How well do first-principles methods describe (NH4)3Al2(PO4)3 (C2/c)?

### Volume
| source | value | notes |
|---|---|---|
| DFT-r2SCAN | 8.76 Å³/atom | calculated |
| measured | 8.77 Å³/atom | 293 K, diffraction |